First-principles data

- PdPtSi (I-4m2), (100) slab, 10.1 Å film: DFT-r2SCAN average nearest-neighbor distance 2.424 angstrom, separation of the film's two opposite outermost atomic planes 8.088 angstrom, shortest interatomic distance 2.394 angstrom
- NiCoSi4 (R-3m), (11-20) slab, 7.5 Å film: DFT-PBEsol work function φ 5.04 eV
- In6Se5S (Cm), sheet, 1 layer: PBE+D3(BJ) calculated min. direct gap 1.787 eV
- BiScSb2Se2Te4, atomically thin sheet: DFT-PBE calculated bandgap energy 0.86 eV
- ScVGe2Si2 (Amm2), (010) surface, 7.3 Å film: DFT-PBEsol average nearest-neighbor distance 2.516 angstrom, separation of the film's two opposite outermost atomic planes 6.025 angstrom, shortest interatomic distance 2.409 angstrom
- ScRuP (P-62m): DFT-r2SCAN density of states within about 0.4 eV of the Fermi energy 0.310 states/eV per atom
- Ag2Na2TeSe (P4mm): DFT-PBEsol elastic constant C44 13.91 GPa
- clinopyroxene calcium magnesium metasilicate: DFT-PBEsol unit cell dimension a 9.776 angstrom, cell parameter along the b axis 8.898 angstrom, lattice constant c 5.266 angstrom; vs measured: a = 9.743, b = 8.923, c = 5.251 Å (on the paper's own axes)